DFT results

| Crystal | Space group | Theory | Remark | Theoretical energy gap [eV] | measured |
|---|---|---|---|---|---|
| AlV(BO3)2 | R-3 | r2SCAN+U | - | 1.86 | - |
| SrCdSn2O6 | R-3 | HSE06 | - | 3.53 | - |
| Mg2Ti3O8 | Pmn21 | DD-r2SCANH | - | 5.25 | - |
| AuGaTe2 | I-42d | HSE06 | without spin-orbit coupling | 0.19 | - |
| Rb2NiAs2 | Cmcm | HSE06 | - | 1.55 | - |
| BeCl2 | I-43m | PBE0 | - | 8.72 | - |
| Ti3N | P6322 | r²SCAN | - | 0.00 | - |
| Li2AgPS4 | Pmn21 | HSE06+D3 | - | 3.71 | - |
| CdIn2GeN4 | Pc | DD-r2SCANH with spin-orbit coupling | - | 1.23 | - |
| CuBS2 | Pna21 | HSE06 | - | 3.36 | CuBS2 (I-42d): band gap 3.61 eV (powder, UV-Vis diffuse reflectance) |
| V2O(PO4) | I41/amd | r2SCAN+U | - | 0.00 | V2O(PO4) (C2/c): band gap 0.48 eV (thermal activation of resistivity) |
| AuGeSiP3 | Cc | HSE06 | - | 0.47 | - |
| Ba6SrYb2Al6O18 | R-3m | HSE06 | - | 1.87 | - |
| Cs3Li2ScF8 | P-3m1 | HSE06 | - | 8.00 | - |
| Sc3Ge2SbTe8 | C2/m | r²SCAN | - | 0.84 | - |
| LiSc2Ni2CuSn2 | R3m | HSE06 | - | 0.00 | - |